DFT results

| Formula | Symmetry | System | Functional | Remark | Result | experiment |
|---|---|---|---|---|---|---|
| Mg₂ZrSnO₆ | I4/m, tetragonal | - | GGA-PBEsol | - | lowest optical phonon at the zone centre (negative if imaginary) -276.0 cm⁻¹ | - |
| ScBN₂ | P-6m2, hexagonal | - | rev-vdW-DF2 | - | density of states within about 0.2 eV of the Fermi level 0.454 states/eV per atom | - |
| SrTiO₃ | R3m, rhombohedral | - | GGA-PBEsol | doubtful | hole mass (harmonic mean over directions) 1.121 m_e | - |
| SnTiS₃Se | P3m1, trigonal | at 6 GPa | PBE+D3(BJ) | - | lattice constant a 3.429 Å; lattice constant c 10.96 Å; density 5.083 g/cm³; mean distance to the nearest neighbour 2.510 Å; mean distance from the Ti site to its 6 nearest neighbours 2.482 Å | - |
| Sn₂ScTaO₆ | Fm-3m, cubic | at 10 GPa | r²SCAN | - | calculated band gap 2.18 eV | - |
| WMoS₄ | P-6m2, hexagonal | - | rVV10 | without LO-TO splitting | top optical phonon 444 cm-1 | - |
| ScGaGeSiO₇ | P1, triclinic | -1% biaxial strain in the (001) plane | HSE06 | - | calculated smallest direct gap 5.897 eV | - |
| SnSiS₂Se₂ | C2, monoclinic | - | HSE06@PBE | - | calculated smallest direct gap 2.633 eV | - |
| RbZn₄As₃ | P4/mmm, tetragonal | +1.5% biaxial strain in the (001) plane, other dimensions held | r²SCAN | without LO-TO splitting | top optical phonon 225 cm-1 | - |
| Sn₄Pb₉Si₃ | P3m1, trigonal | - | LDA | doubtful: it includes the strain energy of another functional's geometry | energy of formation 0.33 eV/atom | - |
| BBiO₄ | I-4, tetragonal | - | AM05 | - | volume 13.7 Å³/atom | - |
| Ni₂GeSi | P2₁/m, monoclinic | - | GGA-PBE | - | volume 13.0 Å³/atom | - |
| NbWV₂O₈ | Cmm2, orthorhombic | +1.2% biaxial strain in the (100) plane | GGA-PBEsol | - | lattice constant a 6.584 Å; lattice constant b 6.770 Å; lattice constant c 5.786 Å; density 6.524 g/cm³; mean distance to the nearest neighbour 1.942 Å; shortest distance from V to its first shell of neighbours 1.907 Å | - |
| GeHfO₃ | Amm2, orthorhombic | - | HSE03 | - | calculated smallest direct gap 4.002 eV | - |
| Sc4In3YN8 | Pm | - | MACE-MPA-0 (machine-learned potential) | - | lowest optical phonon at the zone centre (negative if imaginary) 86.04 cm⁻¹ | - |
| CdZnSe₂ | P3m1, trigonal | +4.5% shear strain between [1-100] and [0001] | HSE06@PBE | - | calculated smallest direct gap 1.577 eV | unstrained CdZnSe2 (alloy, F-43m): band gap 2.1 eV (experimental value quoted from Adachi's 2009 compilation) |
| GeSi3 | P2/m | +2.4% biaxial strain in the (001) plane | GFN1-xTB (tight binding) | - | energy relative to the unstrained cell 12.46 meV/atom; mean in-plane stress, positive in tension 3.538 GPa | - |
| Ni | Fm-3m | no spin | GGA-PBE | - | lattice constant a 3.510 Å; density 9.014 g/cm³; mean distance to the nearest neighbour 2.482 Å | Ni (cubic, Fm-3m): density 8.9 g/cm³ (293 K); Ni (fcc, Fm-3m): a = 3.517 Å |
| CoPdSi | F-43m | - | GGA-PBE | - | elastic constant C44 43.51 GPa; Poisson's ratio (Hill average) 0.347; longitudinal speed of sound in a polycrystal 5.716 km/s; transverse speed of sound in a polycrystal 2.766 km/s; elastic Debye temperature 385.0 K | - |
| Ba₂CeWS₆ | P4/mmm, tetragonal | - | GGA-PBEsol | - | calculated band gap 0.00 eV | - |
| tetragonal BaTiO3 | P4mm | +1% biaxial strain in the (001) plane | GGA-PBEsol | - | lattice constant a 4.007 Å; lattice constant c 4.020 Å; density 5.999 g/cm³; mean distance to the nearest neighbour 2.101 Å; shortest distance from Ti to its first shell of neighbours 1.847 Å; longest distance from Ti to its first shell of neighbours 2.173 Å | unstrained BaTiO3 (P4mm): density 6.08 g/cm³; unstrained BaTiO3 (tetragonal perovskite (E2_1), P4mm): a = 4, c = 4.03 Å |
| LiMnSb₂ | P4/nmm, tetragonal | - | AM05 | - | calculated band gap 0.00 eV | - |
| RhNiAl2 | P4/mmm | - | GGA-PBE | without LO-TO splitting | top optical phonon 345 cm-1 | - |
| Y₂GeMoS₈ | I-4m2, tetragonal | -1% biaxial strain in the (001) plane | GGA-PBEsol | - | lattice constant a 8.814 Å; lattice constant c 7.382 Å; density 3.491 g/cm³; mean distance to the nearest neighbour 2.290 Å; shortest distance from Mo to its first shell of neighbours 2.169 Å; longest distance from Mo to its first shell of neighbours 2.169 Å | - |